Simulation summary

In experiments on Si0.5Ge0.5 (diamond-type random alloy, Fd-3m), the highest zone-centre phonon is 490 cm⁻¹ (film, 300 K, Raman scattering). r2SCAN meta-GGA gives ordered Si0.5Ge0.5 (space group R-3m) (remark: without LO-TO splitting) a top optical phonon of 490 cm⁻¹.
DFT (PBEsol) gives Al3AsSb2 (space group P3m1) (at a pressure of 1 GPa) (remark: without LO-TO splitting) a top optical phonon of 360 cm⁻¹.
PET-MAD-S 1.6 (machine-learned potential) predicts that CaMg2Hg2 (space group I4/mmm) (on the lattice of CaMg2Au2) (remark: without LO-TO splitting) has a top optical phonon of 307 cm⁻¹.
HSE06 hybrid DFT predicts that Cu3Mg2Ni (space group R-3m) (remark: without LO-TO splitting) has a top optical phonon of 305 cm⁻¹.
DFT (PBEsol) gives SnHgBe2Te4 (space group P3m1) (remark: without LO-TO splitting) a top optical phonon of 447 cm⁻¹.
DFT (PBEsol) predicts that Br3ClCsCu2Tl (space group P1) (under biaxial strain of +2.4% in the (001) plane, other dimensions fixed) (remark: without LO-TO splitting) has a top optical phonon of 363 cm⁻¹.
DFT (PBEsol) predicts that PdSc2Si2 (space group P4/mbm) (remark: without LO-TO splitting) has a top optical phonon of 413 cm⁻¹.
DFT (PBEsol) gives indium gallium zinc oxide (space group R3m) (under uniaxial strain of -4.5% in the [11-20] direction) (remark: without LO-TO splitting) a top optical phonon of 628 cm⁻¹.
DFT (PBEsol) gives ordered Cd0.25Hg0.25Zn0.5S (space group R3m) (remark: without LO-TO splitting) a top optical phonon of 331 cm⁻¹.
DFT (PBEsol) gives ordered Mg2Si0.5Ge0.5O4 (space group P3m1) (remark: without LO-TO splitting) a top optical phonon of 927 cm⁻¹.
HSE06 hybrid DFT gives Al2As3In5P4 (space group R3m) (remark: without LO-TO splitting) a top optical phonon of 440 cm⁻¹.
MACE-MPA-0 (machine-learned potential) predicts that Li2PbGeCl6 (space group R3) (remark: without LO-TO splitting) has a top optical phonon of 272 cm⁻¹.